Calculated properties

## GaAl5N6, (10-10) film, about 9 Å thick ({11-20} on the underlying hexagonal axes), with Sc for the outermost Al
HSE06 results
E_vac − E_VBM: 4.45 eV

## SrPtAs in #194, (11-20) surface, 6.4 Å film
PW91 results
E_vac − EF: 3.67 eV

## Ti2Pd3 in Cmcm
MEAM (force field) results
cell volume per atom: 15.3 A^3/atom
observed: volume = 15.33 Å³/atom (diffraction)

## ScAlN2 in #156, (11-20) surface, 5.0 Å film
vdW-DF-C09 results
theoretical minimum direct band gap: 1.837 eV

## In2AlNSb2 in #119, (100) surface, 4.1 Å film
GGA-PBEsol results
E_vac − EF: 4.48 eV

## TiVO4 in #119, (100) surface, 7.5 Å film
GGA-PBE results
N(E) within ~0.2 eV of EF: 0.330 states/eV per atom
spin polarisation near the Fermi level: 78.20 %
largest atomic spin magnetic moment: 0.798 μ_B

## Ni2GeSi in #26, (010) surface, 11.5 Å film
GGA-PBE results
surface energy σ: 1.89 J/m^2

## In4GaPAs4 in #119
LDA results
theoretical electronic band gap: 0.00 eV

## Al13Ge2P12As3 in #8, close pair
GGA-PBE results
remark: doubtful: the reference from which the result counts may be unsound
pairwise interaction energy ΔE_int (positive = repulsive): -0.021 eV

## Mn3Sn in #194
LDA results
net spin moment: 1.32 μ_B/atom

## GaAl3As2SbP in #6, neutral gallium-on-phosphorus antisite defect (Ga_P), 32-atom cell
GGA-PBEsol results
mean outward NN displacement Δr around the defect: 0.054 Å
largest atomic shift in the host crystal: 0.201 Å

## In2AlGaO6 in R3
GGA-PBEsol results
⟨ε∞⟩: 4.440
mean long-wavelength refractive index: 2.107
optical birefringence (extraordinary minus ordinary): -0.061

## zinc-blende cadmium(II) telluride in #216, (110) surface, 7.0 Å film
HSE06 results
electron affinity: 3.59 eV
observed: CdTe (zinc blende, F-43m): electron affinity = 4.3 eV

## La4As3N in #221
GGA-PBE results
highest Γ-point phonon frequency of the simulation cell: 169.5 1/cm

## Mg2Hg in #62
GGA-PBEsol results
unit cell dimension a: 6.115 Å
length of lattice vector b: 4.614 Å
c-axis lattice parameter: 8.805 Å
observed: a = 6.219, b = 4.617, c = 8.799 Å (diffraction, on the paper's own axes)

## rock-salt caesium chloride, (110) surface, 7.3 Å film
GGA-PBE results
remark: doubtful: it includes the strain energy of another functional's geometry
surface energy σ: 0.19 J/m^2

## InCu3O2 in #166, (0001) surface, 9.8 Å film
GGA-PBE results
electron affinity: 4.30 eV

## FePb2TaO6 in #225
BLYP results
largest atomic spin magnetic moment: 3.982 μ_B
observed: FePb2TaO6 (alloy, R3m): ordered moment = 3.08 μB (for Fe, 10 K, neutron powder diffraction)

## InAlSb2 in #115, tellurium replacing antimony (Te_Sb), 1 in 16
GGA-PBEsol results
remark: doubtful
ΔE_sub: 0.00 eV

## MnZnCoGaN in #47
GGA-PBE results
density ρ: 7.197 g/cc
nearest-neighbor distance averaged over all atoms: 2.103 Å
Mn–neighbour distance averaged over the 2 closest atoms: 1.985 Å
Zn–neighbour distance averaged over the 2 closest atoms: 2.031 Å

## diamond-cubic germanium in #227, (110) surface, 8.0 Å film, hydrogen-capped
GGA-PBE results
E_vac − E_VBM: 4.44 eV

## GeSb2SeTe3 in #160, nanosheet, 1 layer
rev-vdW-DF2 results
harmonic mean of the directional hole effective masses: 1.039 m_0

## Ti2HfCN2 in #139, (110) surface, 8.8 Å film
GGA-PBEsol results
nearest-neighbor distance averaged over all atoms: 2.069 Å
z_max − z_min of the slab's atomic positions: 6.768 Å
separation of the closest pair of atoms: 1.960 Å

## MgZn3O4 in #8, neutral zinc vacancy (V_Zn) (site 1 of 3), under -2.4% of biaxial strain in the (11-20) plane, 32-atom cell, from the pure elements
PET-OMat-S (machine-learned potential) results
defect formation enthalpy ΔHf: 5.24 eV

## GeBiInTe4 in #160
rVV10 results
remark: without LO-TO splitting
highest optical phonon frequency at Γ: 146 1/cm

## Na2ClBr in #166, (11-20) surface, 10.4 Å film
GGA-PBE results
electron affinity: 2.21 eV

## Bi2SSe2 in #166, nanosheet, 2 layers
HSE06@PBE results
electron affinity: 4.92 eV

## palladium, (111)-oriented slab, about 11 Å thick
MS2 results
N(E) within ~0.2 eV of EF: 2.001 states/eV per atom

## ε-GaTe in P-6m2, sheet, 1 layer
PBEsol+D3 results
theoretical electronic band gap: 1.64 eV
observed: GaTe (C2/m): band gap = 1.67 eV (nanostructure, 4 layers, room-temperature photoluminescence peak)

## BiSbSeTe2 in #1, neutral antimony vacancy (V_Sb) (next to 4 Se and 2 Te), 30-atom cell, from the pure elements
LDA results
defect formation enthalpy ΔHf: 1.75 eV

## HfZr4C2N3 in #12, neutral native hafnium interstitial (Hf_i), 30-atom cell
GGA-PBE results
N(E) within ~0.4 eV of EF: 0.294 states/eV per atom

## ScInN2 in #10
PET-MAD-S 1.6 (machine-learned potential) results
shear modulus (VRH average): 117.2 GPa
Young's modulus (Voigt–Reuss–Hill average): 292.4 GPa
VRH Poisson's ratio: 0.248
aggregate compressional wave velocity VP: 7.311 km s⁻¹
transverse elastic wave velocity in the polycrystal: 4.235 km s⁻¹
Debye temperature ΘD from the average sound velocity: 612.4 K